Calculated properties

With r²SCAN+rVV10, we obtain for WTcO4Cl2 (I4/mmm, tetragonal) a V/N of 17.1 Å³ per atom.
With r2SCAN, we obtain for CsAu (caesium auride) (Fm-3m, cubic) a V/N of 48.1 Å³ per atom. When CsAu (Pm-3m) is measured, the volume is 38.60 Å³/atom (293 K, diffraction).
With r2SCAN, we obtain for Th3Fe4Si4 (I4/mmm, tetragonal) (non-spin-polarized) a V/N of 17.4 Å³ per atom.
With r²SCANh, we obtain for Tl2O (dithallium oxide) (R-3m, rhombohedral) a V/N of 24.0 Å³ per atom. In the lab, it shows a volume of 22.51 Å³/atom (diffraction).
Calculations on Li11Be2N5 (R3m) with r2SCAN yield a V/N of 9.1 Å³ per atom.
Calculations on BaMnO(PO4) (C2/m, monoclinic) with r²SCAN+U yield a V/N of 14.7 Å³ per atom.
With r2SCAN, we obtain for CaCo3Ni2 (P6/mmm) a V/N of 13.8 Å³ per atom.
Calculations on NaTl2YF6 (Fm-3m, cubic) with PBE yield a V/N of 18.2 Å³ per atom.
Calculations on NiGaO(PO4) (C2/c, monoclinic) with r2SCAN yield a V/N of 10.6 Å³ per atom.
With r²SCAN+rVV10, we obtain for CaBr4 (R-3m, rhombohedral) a V/N of 36.9 Å³ per atom.
Calculations on CsTiNbO5 (C2/m) with r2SCAN yield a V/N of 15.7 Å³ per atom.
Calculations on Nb4MoC5 (I4/m, tetragonal) with PBE yield a V/N of 11.1 Å³ per atom.
With r2SCAN, we obtain for YNb3O6 (Immm, orthorhombic) a V/N of 12.3 Å³ per atom.
Calculations on NdMnZnGe2 (I-4m2, tetragonal) with r2SCAN yield a V/N of 18.9 Å³ per atom.
Calculations on CsCr5Te2Se6 (C2/m, monoclinic) with PBE yield a V/N of 23.9 Å³ per atom.
With r²SCAN+U, we obtain for Ba2MnScO5 (Pnma, orthorhombic) a V/N of 14.9 Å³ per atom.
Calculations on MgHgSiS4 (I-4, tetragonal) with r²SCAN+rVV10 yield a V/N of 23.6 Å³ per atom.
Calculations on KSbF6 (Ia-3) with r2SCAN yield a V/N of 16.4 Å³ per atom.
With r2SCAN, we obtain for Cu3NiS4 (P-43m) (no spin) a V/N of 18.6 Å³ per atom.
Calculations on Ca2EuNbO6 (R3, rhombohedral) with r2SCAN yield a V/N of 13.8 Å³ per atom.
With r2SCAN, we obtain for CsBePO4 (caesium beryllium phosphate) (P-3m1, trigonal) a V/N of 14.0 Å³ per atom. Experimentally, CsBePO4 (Pnma) has a volume of 14.15 Å³/atom (diffraction).
With r²SCAN+U, we obtain for KMnCl3 (potassium manganese trichloride) (P6322, hexagonal) a V/N of 30.1 Å³ per atom.
Calculations on MgTi3Ni2B4 (Pmmm, orthorhombic) with r2SCAN yield a V/N of 10.6 Å³ per atom.
Calculations on Os2B3 (P63/mmc, hexagonal) with r2SCAN yield a V/N of 9.6 Å³ per atom.